Measurements on SnCl2 (Pnma) find a band gap of 3.9 eV (300 K, diffuse reflectance). Calculations on cotunnite-type SnCl2 (Pnma) (on the r2SCAN+rVV10 structure) with CAM-B3LYP yield a calculated smallest valence-to-conduction band separation at the same k-point of 6.97 eV.
Calculations on Cu2ZnSnS4 (I-4, no. 82) (at the r²SCAN equilibrium geometry) with LC-ωPBE yield a calculated smallest valence-to-conduction band separation at the same k-point of 6.05 eV.